[r²SCAN+rVV10] RbHf2N3 [P-3m1, no. 164]: ΔE_f = -1.6 eV atom⁻¹
[r2SCAN] (102) Pt5AuSn2 surface [I4mm, no. 107]: E_surf = 1.1 J/m^2
[r2SCAN] BaAlSiH [P3m1]: mass per unit volume = 3.78 g/cm³, formation energy with respect to competing phases = -75 meV per atom, atomization energy per atom = 3.70 eV atom⁻¹
[our DFT code (PBEsol)] Si: the Si(001) surface with 1 B and 2 Ga added, structure d6ef7f: energy relative to the starting structure = -2.41 eV
[RPBE] (11-21) LuAgPb surface [P-62m, no. 189]: activation barrier E_a for NH3(ads) dissociation calculated with the RPBE functional = 0.97 eV, RPBE activation energy for NH3 dissociation from the gas phase = 0.00 eV, DFT-RPBE energy of side-by-side NH3 dissociation products = -2.02 eV, RPBE transition-state energy for NH3 dissociation = -0.01 eV, non-dissociative NH3 adsorption energy with the RPBE functional = -0.99 eV
[RPBE] (10-11) TbPtP surface [P-6m2, no. 187]: DFT-RPBE energy of side-by-side CH4 dissociation products = 0.17 eV
[r2SCAN] Ni3OsP2 [P-4m2]: ΔE_f = -0.5 eV atom⁻¹
[our DFT code (PBEsol)] AlN: AlN with 1 C and 2 O added, and 2 N removed, in charge state −2, structure 219ca1: energy relative to the starting structure = -0.45 eV
[HSE06 with PBEsol spin-orbit shift] (Li, Ag)-codoped Cu2O (10^17.41 and 10^20.3 cm⁻³, respectively) grown at 1100 °C with anion share 1 under a hydrogen partial pressure of 10^0 bar and post-annealed at 490 °C (remark: hydrogen from H2 or its compound with the anion, whichever gives it the lower chemical potential): acceptor ionization energy E_A = 0.145 eV
[r²SCAN+rVV10, against HSE06's band edges] BiCl3 [Pnma], Pb on Bi's site: deepest defect level measured from the nearest band edge = 1.04 eV, dopant's acceptor transition level relative to the VBM = 1.04 eV
[band alignment in G0W0 (on r²SCAN's bands)] (20-1) InCrO4Cl surface [C2/m, no. 12]: ionization energy (G0W0) = 9.37 eV, G0W0 electron affinity of the most stable surface = 4.95 eV
[our DFT code (PBEsol)] HfO2: polar orthorhombic HfO2 with 3 O removed, in charge state +2, structure 221faf: energy relative to the starting structure = 1.07 eV
[our DFT code (r²SCAN)] Si impurity in strained Ge(001) under Sb (ε = −3%, Δμ_Sb = −0.04 eV): surface free energy = 0.279 J/m^2, chemical potential Δμ at clearing = -0.783 eV, mean value of the surface stress = -0.117 N/m, separation from the nearest phase boundary = 0.74 eV, E_seg = 0.0558 eV
[LDA] ZrSiSe [P4/nmm]: magnetic moment = 0.0 Bohr magnetons per atom
[a hybrid's calculation of manganese's light (HSE06 ΔSCF on r²SCAN+U's structure, scaled to measurement)] calcium dihydroxide (Ca(OH)2) [P-3m1, no. 164]: Mn²⁺ photoluminescence (PL) energy = 1.66 eV
[RPBE] (001) Th2Sb surface [I4/mmm, no. 139]: DFT-RPBE energy of side-by-side CH4 dissociation products = 0.06 eV
[DD-r²SCANH with spin-orbit coupling] Cs3Bi2Cl9 [R3m]: DD-r²SCANH direct–fundamental gap difference E_g,dir − E_g = 0.36 eV
[VASP (PBEsol, Makov-Payne)] fourfold Cl beside Sn and Ga in Y2O3 at Δμ(O) = −4 eV: structural relaxation energy associated with the first electron = 1.08 eV, optical trap energy of the first electron = 2.73 eV, effective correlation energy U_eff = -0.346 eV
[PBE] Lu2Os [I4/mmm]: ΔE_f = -0.3 eV atom⁻¹
[PBE] KNi3Sn5 [P6/mmm, no. 191]: mass per unit volume = 5.99 g/cm³, formation energy with respect to competing phases = 31 meV per atom, atomization energy per atom = 3.65 eV atom⁻¹, density of states at the Fermi level = 0.63 per eV per atom
[HSE (33% exact exchange) defect energies in mass-action equations] ZnO doped to 10^15.3 cm⁻³ with lithium, grown at 1200 °C in 10^0 bar of hydrogen with the anion chemical potential a fraction 0.85 of the way from the anion-poor to the anion-rich limit, and subsequently annealed at 950 °C (remark: hydrogen from H2 or its compound with the anion, whichever gives it the lower chemical potential): electron chemical potential at 300 K = 0.456 eV, log10 of the solid solubility limit in atoms/cm³ = 20.54, supersaturation (μ − μ_sat) = -1.56 eV
[VASP (PBEsol with hybrid band edges)] 4H-SiC, doped with 10^18.3 cm⁻³ Al, grown at 1700 °C with anion share 1 and 10^−1 bar of hydrogen, annealed at 1200 °C (remark: hydrogen from H2 or its compound with the anion, whichever gives it the lower chemical potential): log₁₀ of the hole density in cm⁻³ = 16.09, log10(compensating charge concentration [cm^-3]) = 13.82, supersaturation (μ − μ_sat) = -0.941 eV
[r2SCAN] Hf2Ge3Te [Cmcm, no. 63]: mass per unit volume = 9.34 g/cm³, atomization energy per atom = 5.06 eV atom⁻¹, density of states at the Fermi level = 0.19 per eV per atom
[VASP (PBEsol with hybrid band edges)] SnS grown at 360 °C (anion share 1) with Na at a doping level of 10^18.6 cm⁻³: log₁₀ of the hole density in cm⁻³ = 18.80, supersaturation (μ − μ_sat) = -0.328 eV